According to DFT-PBE, a 2D sheet of ordered Mo0.75W0.25S2 has a theoretical band-gap energy of 1.8 eV.
At the DFT (LDA) level, the (10-10) surface of SnGe3 (P-3m1) (14.4 Å film, hydrogen-capped) shows a theoretical band-gap energy of 0.2 eV.
According to DFT (LDA), Ga3AsSb2(100) surface (No. 119) (t_film = 8.4 Å) has a theoretical band-gap energy of 0.4 eV.
According to DFT-r2SCAN, the (010) surface of silver copper sulfide (AgCuS) (No. 63) (t_film = 6.7 Å) has a theoretical band-gap energy of 0.8 eV. In experiments on bulk AgCuS (room-temperature orthorhombic (beta), Cmc21), the band gap is 0.9 eV (optical diffuse reflectance).
According to r²SCAN+rVV10, a 2D sheet of Nb4S2Te5Se has a theoretical band-gap energy of 0.0 eV.
According to revPBE, indium(III) fluoride (InF3) (No. 167) has a theoretical band-gap energy of 4.2 eV. When it is measured, the band gap is 8.2 eV.
At the HSEsol level, In2AlGaP3As (No. 8) shows a theoretical band-gap energy of 1.6 eV.
At the DFT (LDA) level, a 2D sheet of BiSbSeTe2 (No. 160) (1 monolayer) shows a theoretical band-gap energy of 0.7 eV.
According to HSEsol, a slab cut parallel to the (11-20) plane of LuScSbBi (roughly 9 Å in thickness, outermost Bi sites occupied by As) has a theoretical band-gap energy of 0.5 eV.
At the DFT-HSE06 level, diamond cubic silicon shows a theoretical band-gap energy of 1.2 eV. As measured, Si (Fd-3m) has a band gap of 1.11 eV (diamond, 298 K).
At the HSE06@PBE level, thallous fluoride-II shows a theoretical band-gap energy of 3.8 eV.
According to DFT (LDA), the (110) surface of orthorhombic tridymite (silicon dioxide) (No. 20) (t_film = 4.4 Å) has a theoretical band-gap energy of 5.3 eV. In experiments on bulk SiO2 (amorphous), the band gap is 8.9 eV (approximate).
According to DFT-PBE, the (11-20) surface of Ga2AlP3 (P3m1) (5.7 Å film) has a theoretical band-gap energy of 0.4 eV.
According to HSE03, ZrSnSi2O8 (Cm) has a theoretical band-gap energy of 4.9 eV.
According to DFT (LDA), the (11-20) surface of In5PAs2Sb2 (R3m) (4.5 Å film) has a theoretical band-gap energy of 1.3 eV.
At the HSE06@PBE level, tsumgallite (HGaO2) shows a theoretical band-gap energy of 5.4 eV. Experiment gives HGaO2 (Pnma) a band gap of 4.9 eV (nanostructure, UV-vis absorption).
At the HSEsol level, hexagonal-diamond germanium(11-20) surface (slab thickness 10.0 Å, H-passivated) shows a theoretical band-gap energy of 1.7 eV.
According to HSE06@PBE, rock salt magnesia has a theoretical band-gap energy of 6.6 eV. Experiment gives it a band gap of 7.7 eV (direct, optical).
According to PW91, antifluorite lithium sulphide(111) surface (No. 225) (t_film = 9.9 Å) has a theoretical band-gap energy of 3.6 eV.
According to DFT-PBE, Ga3AlAs2Bi2(010) surface (No. 8) (t_film = 6.5 Å) (remark: doubtful: the gap is so narrow that the bands may be crossed or inverted) has a theoretical band-gap energy of 0.1 eV.
At the DFT-PBEsol level, the (110) surface of AlScGaN3 (aluminum scandium gallium nitride) (No. 107) (t_film = 4.3 Å) shows a theoretical band-gap energy of 1.3 eV.
According to HSE06@PBE, ZB gallium(III) arsenide(110) surface (t_film = 10.0 Å) has a theoretical band-gap energy of 1.3 eV. Experimentally, bulk GaAs (zincblende, F-43m) has a band gap of 1.4 eV.
At the r²SCAN+D4 level, a 2D sheet of InGaSSe (No. 160) (N = 2 layers) shows a theoretical band-gap energy of 1.6 eV.
At the HSE06@PBE level, the (10-10) surface of InGa5As6 (indium gallium arsenide) (No. 157) (t_film = 18.2 Å) shows a theoretical band-gap energy of 1.5 eV.